r2SCAN+U run on harmunite (CaFe2O4) finished: volume = 11 Å³/atom
r2SCAN+rVV10 run on CrC7O5NHF2 (P-1) finished: volume = 13 Å³/atom [experimental value: volume 13.96 Å³/atom (128 K, diffraction)]
r2SCAN run on WC-type VN (#187) finished: volume = 8 Å³/atom [experimental value: VN (Fm-3m): volume 8.82 Å³/atom (293 K, diffraction)]
r2SCAN run on Mg6Zr2C (#164) finished: volume = 21 Å³/atom